La6Y5Sc [Immm]
functional: r2SCAN
elastic shear modulus: 19.9 GPa
modulus of elasticity: 49.4 GPa
Poisson coefficient: 0.24
volumetric mass density: 5.31 g/cm^3
inverse volume compressibility: 32.1 GPa
universal anisotropy factor AU: 2.3

Ba3SrGe2 [Ibam]
functional: r2SCAN
elastic shear modulus: 11.0 GPa
modulus of elasticity: 27.7 GPa
Poisson coefficient: 0.27
volumetric mass density: 4.53 g/cm^3
inverse volume compressibility: 18.0 GPa
universal anisotropy factor AU: 1.1

V4O3F9 [P1]
functional: r2SCAN+U
elastic shear modulus: 44.5 GPa
modulus of elasticity: 87.7 GPa
Poisson coefficient: -0.02
volumetric mass density: 3.49 g/cm^3
inverse volume compressibility: 22.0 GPa
universal anisotropy factor AU: 3.2

TaCrNi6 [Pmm2]
functional: r2SCAN
elastic shear modulus: 87.8 GPa
modulus of elasticity: 232 GPa
Poisson coefficient: 0.32
volumetric mass density: 10.6 g/cm^3
inverse volume compressibility: 218 GPa
universal anisotropy factor AU: 0.32

TaFe2 [Fd-3m]
functional: r2SCAN
elastic shear modulus: 101 GPa
modulus of elasticity: 260 GPa
Poisson coefficient: 0.28
volumetric mass density: 12.1 g/cm^3
inverse volume compressibility: 200 GPa
universal anisotropy factor AU: 0.23
experiment: TaFe2 (P63/mmc): Young's modulus = 282 GPa (nanoindentation)

Pt9Cu2Ag [P4/mmm]
functional: r2SCAN
elastic shear modulus: 71.2 GPa
modulus of elasticity: 194 GPa
Poisson coefficient: 0.36
volumetric mass density: 18.6 g/cm^3
inverse volume compressibility: 237 GPa
universal anisotropy factor AU: 0.57

Sc2ZrGa9 [P4/mmm]
functional: r2SCAN
elastic shear modulus: 35.2 GPa
modulus of elasticity: 93.3 GPa
Poisson coefficient: 0.33
volumetric mass density: 6.61 g/cm^3
inverse volume compressibility: 89.7 GPa
universal anisotropy factor AU: 0.30

Sb2AsS2 [C2/m]
functional: r2SCAN+rVV10
elastic shear modulus: 22.4 GPa
modulus of elasticity: 54.9 GPa
Poisson coefficient: 0.23
volumetric mass density: 5.18 g/cm^3
inverse volume compressibility: 31.1 GPa
universal anisotropy factor AU: 1.4
experiment: density = 5.21 g/cm³ (paakkonenite)

La3Pd2Pt7 [R-3m]
functional: r2SCAN
elastic shear modulus: 52.9 GPa
modulus of elasticity: 143 GPa
Poisson coefficient: 0.35
volumetric mass density: 14.3 g/cm^3
inverse volume compressibility: 160 GPa
universal anisotropy factor AU: 0.41

chalcopyrite BeSnAs2
functional: r2SCAN
elastic shear modulus: 46.6 GPa
modulus of elasticity: 114 GPa
Poisson coefficient: 0.22
volumetric mass density: 5.18 g/cm^3
inverse volume compressibility: 67.9 GPa
universal anisotropy factor AU: 0.36

MgPt6Sb [P4/mmm]
functional: r2SCAN
elastic shear modulus: 72.1 GPa
modulus of elasticity: 195 GPa
Poisson coefficient: 0.35
volumetric mass density: 17.3 g/cm^3
inverse volume compressibility: 214 GPa
universal anisotropy factor AU: 0.22

Na2O2·8H2O [C2/c]
functional: r2SCAN+rVV10
elastic shear modulus: 12.4 GPa
modulus of elasticity: 32.8 GPa
Poisson coefficient: 0.32
volumetric mass density: 1.68 g/cm^3
inverse volume compressibility: 28.8 GPa
universal anisotropy factor AU: 0.58

YIn7 [Fm-3m]
functional: r2SCAN
elastic shear modulus: 13.8 GPa
modulus of elasticity: 37.8 GPa
Poisson coefficient: 0.37
volumetric mass density: 7.21 g/cm^3
inverse volume compressibility: 49.9 GPa
universal anisotropy factor AU: 0.00

SrNi2Al9 [P6/mmm]
functional: r2SCAN
elastic shear modulus: 54.9 GPa
modulus of elasticity: 136 GPa
Poisson coefficient: 0.24
volumetric mass density: 3.54 g/cm^3
inverse volume compressibility: 88.0 GPa
universal anisotropy factor AU: 0.14

Sr2ZnTe2F2 [P-4m2]
functional: r2SCAN
elastic shear modulus: 27.2 GPa
modulus of elasticity: 69.1 GPa
Poisson coefficient: 0.27
volumetric mass density: 5.27 g/cm^3
inverse volume compressibility: 49.4 GPa
universal anisotropy factor AU: 0.49

HfTaCo [Fmmm]
functional: r2SCAN
elastic shear modulus: 50.6 GPa
modulus of elasticity: 139 GPa
Poisson coefficient: 0.38
volumetric mass density: 14.2 g/cm^3
inverse volume compressibility: 185 GPa
universal anisotropy factor AU: 0.94

Hf4N3 [C2/m]
functional: r2SCAN
elastic shear modulus: 139 GPa
modulus of elasticity: 347 GPa
Poisson coefficient: 0.25
volumetric mass density: 13.5 g/cm^3
inverse volume compressibility: 232 GPa
universal anisotropy factor AU: 0.16

W2AlB2 [P4/mbm]
functional: r2SCAN
elastic shear modulus: 174 GPa
modulus of elasticity: 439 GPa
Poisson coefficient: 0.26
volumetric mass density: 12.8 g/cm^3
inverse volume compressibility: 304 GPa
universal anisotropy factor AU: 0.24

HfZrAg3 [P4/nmm]
functional: r2SCAN
elastic shear modulus: 48.7 GPa
modulus of elasticity: 129 GPa
Poisson coefficient: 0.33
volumetric mass density: 10.3 g/cm^3
inverse volume compressibility: 124 GPa
universal anisotropy factor AU: 2.1

Rb2CdSnTe4 [I-42m]
functional: r2SCAN+rVV10
elastic shear modulus: 12.3 GPa
modulus of elasticity: 30.7 GPa
Poisson coefficient: 0.25
volumetric mass density: 5.28 g/cm^3
inverse volume compressibility: 20.0 GPa
universal anisotropy factor AU: 0.22

Sc2Te3 (scandium(III) telluride) [R-3c]
functional: r2SCAN+rVV10
elastic shear modulus: 26.8 GPa
modulus of elasticity: 68.9 GPa
Poisson coefficient: 0.29
volumetric mass density: 5.22 g/cm^3
inverse volume compressibility: 53.7 GPa
universal anisotropy factor AU: 0.39
experiment: Sc2Te3 (Sc2Te3 type, rhombohedral, R-3m): density = 5.26 g/cm³ (298 K)

C5H12CuIN2S [P-1]
functional: r2SCAN+rVV10
elastic shear modulus: 8.0 GPa
modulus of elasticity: 20.4 GPa
Poisson coefficient: 0.28
volumetric mass density: 2.24 g/cm^3
inverse volume compressibility: 14.5 GPa
universal anisotropy factor AU: 1.1

Na3Y3HfS8 [R-3m]
functional: r2SCAN
elastic shear modulus: 29.9 GPa
modulus of elasticity: 73.1 GPa
Poisson coefficient: 0.22
volumetric mass density: 3.61 g/cm^3
inverse volume compressibility: 41.3 GPa
universal anisotropy factor AU: 0.80

La3Ni7Cu2 [R-3m]
functional: r2SCAN
elastic shear modulus: 35.4 GPa
modulus of elasticity: 96.6 GPa
Poisson coefficient: 0.37
volumetric mass density: 8.62 g/cm^3
inverse volume compressibility: 120 GPa
universal anisotropy factor AU: 0.32